DFT results

| Crystal | Space group | Functional | Remark | top zone-centre optical mode [cm⁻¹] | measured |
|---|---|---|---|---|---|
| wurtzite GaSb | P63mc | PET-OMAD-S (machine-learned potential) | without LO-TO splitting | 215 | GaSb (F-43m): highest zone-centre phonon 226 cm⁻¹ (by Raman scattering, on a bulk sample) |
| ZrCo2 | Fd-3m | SevenNet-0 (machine-learned potential) | without LO-TO splitting | 236 | - |